When chalcopyrite CuAlS2 (I-42d) (+1% uniaxial strain along [001]) is calculated with HISS, the calculated smallest direct gap is 3.700 eV. When unstrained CuAlS2 (chalcopyrite, I-42d) is measured, the band gap is 3.5 eV (298 K).
When ScCdInO₄ (R3m, no. 160) is calculated with PBEsol, the mean electron mass is 0.24 electron masses.
When K₂MgGeTe₄ (I4̄2m, no. 121) is calculated with PET-OMAD-S (machine-learned potential), the lowest optical phonon at the zone centre (negative if imaginary) is 47.53 cm⁻¹.
We ran PBEsol on RbNaS (F4̄3m, no. 216) and found that its static permittivity is 8.3.
We ran HSE06 on LaTaNbIr₂ (I4̄m2, no. 119) and found that its elastic constant C33 is 203.6 GPa, its elastic constant C44 is 52.40 GPa, its Poisson's ratio (Hill average) is 0.334, its longitudinal speed of sound in a polycrystal is 4.396 km/s, its transverse speed of sound in a polycrystal is 2.193 km/s and its elastic Debye temperature is 265.3 K.
When Ag₂In₂SeSTe₂ (P1, no. 1) is calculated with r²SCAN+rVV10 (remark: doubtful: it includes the strain energy of another functional's geometry), the energy of mixing from AgInSTe and AgInSeTe in the Cc structure is 0.082 meV/atom.
When LaCo₂BGe (I4mm, no. 107) is calculated with PBEsol, the bulk modulus is 123 GPa.
We ran PET-OMat-S (machine-learned potential) on Li₅NBr₂ (Immm, no. 71) (+2.25% shear strain between [010] and [100]) (remark: without LO-TO splitting) and found that its top optical phonon is 642 cm⁻¹.
When Mg₂ZnN₂ (I4/mmm, no. 139) is calculated with r2SCAN, the lattice constant a is 3.128 Å, the lattice constant c is 12.13 Å, the density is 3.973 g/cm³ and the mean distance to the nearest neighbour is 1.956 Å.
We ran MS-B86bl on NiCrF₆ (R3̄, no. 148) (remark: not the ground state) and found that its net moment is 0.50 μB per atom.
We ran PBEsol on CaMgSb (I4/mmm, no. 139) and found that its calculated band gap is 0.00 eV.
We ran revM11 on Al₂BPAs₂ (P3m1, no. 156) (at 6 GPa) and found that its calculated band gap is 5.62 eV.
We ran r²SCAN0 on InGa₃P₄ (Amm2, no. 38) (on the lattice of InGa3As4) and found that its calculated smallest direct gap is 2.179 eV.
We ran PET-OMat-S (machine-learned potential) on InAl₂P₂Sb (I4̄m2, no. 119) and found that its shear modulus (Hill average) is 33.03 GPa, its Young's modulus (Hill average) is 83.90 GPa, its elastic constant C11 is 113.0 GPa, its elastic constant C12 is 23.69 GPa, its elastic constant C13 is 45.78 GPa and its elastic constant C33 is 90.58 GPa.
When ScInAlN₃ (P3m1, no. 156) is calculated with LAK (remark: doubtful), the hole mass (harmonic mean over directions) is 0.713 m_e.
We ran HSE06 on β-PbO (Pbcm) (+0.5% biaxial strain in the (100) plane) and found that its calculated smallest direct gap is 3.269 eV. Experimentally, unstrained PbO (P4/nmm) has a smallest direct gap of 2.84 eV (300 K, optical absorption).
When HgSb₂Te₂Cl₂ (C2/m, no. 12) is calculated with rSCAN (remark: doubtful: it includes the strain energy of another functional's geometry), the energy of formation is -0.41 eV per atom.
When AgAu₂TeSe₃Br (Cm, no. 8) is calculated with TASK, the calculated band gap is 1.26 eV.
We ran PBEsol on Pb₄SSe₂Te (R3m, no. 160) and found that its bulk modulus is 53 GPa.
We ran PBEsol on TiMoSi2 (C2/m) and found that its density of states within about 0.2 eV of the Fermi level is 0.645 states/eV per atom, its mean Fermi velocity is 4.587 10⁵ m/s, its shear modulus (Hill average) is 70.47 GPa, its Young's modulus (Hill average) is 186.6 GPa, its Drude plasma energy (mean over directions) is 5.683 eV and its resistivity times mean free path, ρλ (mean over directions) is 8.421 10⁻¹⁶ Ω m².
We ran HSE06 on TmAgSe₂ (P4̄2₁m, no. 113) and found that its largest spin moment on one atom is 1.972 μB.
We ran HSE06 on PdNi₅ (P6̄m2, no. 187) (remark: doubtful) and found that its volume is 12.2 Å³ per atom.
When Hf₂Ge (I4/mcm, no. 140) (-0.5% uniaxial strain along [110]) is calculated with PBEsol, the density of states within about 0.2 eV of the Fermi level is 0.394 states/eV per atom, the energy relative to the unstrained cell is 0.320 meV/atom and the uniaxial stress, positive in tension is -1.107 GPa.
When Hf₂CrIn (P4/mmm, no. 123) (+2.4% uniaxial strain along [100]) is calculated with PET-OMat-S (machine-learned potential) (remark: without LO-TO splitting), the top optical phonon is 194 cm⁻¹.
We ran PBEsol on RbKO₂ (C2/c, no. 15) (+2.25% uniaxial strain along [001], other dimensions held) and found that its lowest optical phonon at the zone centre (negative if imaginary) is 63.21 cm⁻¹.
We ran r2SCAN on BeMg₄S₃Te₂ (R3m, no. 160) and found that its density is 3.045 g/cm³, its mean distance to the nearest neighbour is 2.481 Å, its lattice constant a is 4.099 Å, its lattice constant c is 51.45 Å and its mean distance from the Mg site to its 4 nearest neighbours is 2.571 Å.
When Ta₂Nb₂As₅P₃ (P1, no. 1) is calculated with HISS, the volume is 16.9 Å³ per atom.
When Pb₂SnCdSe₄ (Pm, no. 6) is calculated with PBE0, the calculated smallest direct gap is 2.589 eV.
We ran SevenNet-l3i5 (machine-learned potential) on Sc3Ru2Ni (P4/mmm) and found that its volume is 16.4 Å³ per atom.
When W₅Mo (P3̄m1, no. 164) (on the lattice of Ta5Mo) is calculated with PBEsol, the density of states within about 0.2 eV of the Fermi level is 0.526 states/eV per atom, the Drude plasma energy (mean over directions) is 6.984 eV, the Drude plasma energy (in the basal plane) is 6.983 eV, the Drude plasma energy (along c) is 6.985 eV, the resistivity times mean free path, ρλ (mean over directions) is 8.810 10⁻¹⁶ Ω m² and the resistivity times mean free path, ρλ (in the basal plane) is 8.825 10⁻¹⁶ Ω m².
We ran BEEF-vdW on YRuAl (P6̄m2, no. 187) (on the lattice of YRuGa) and found that its density of states within about 0.2 eV of the Fermi level is 0.679 states/eV per atom and its mean Fermi velocity is 4.679 10⁵ m/s.
When LuInSe₂ (R3m, no. 160) (+1% biaxial strain in the (0001) plane, other dimensions held) is calculated with HISS, the calculated band gap is 1.29 eV.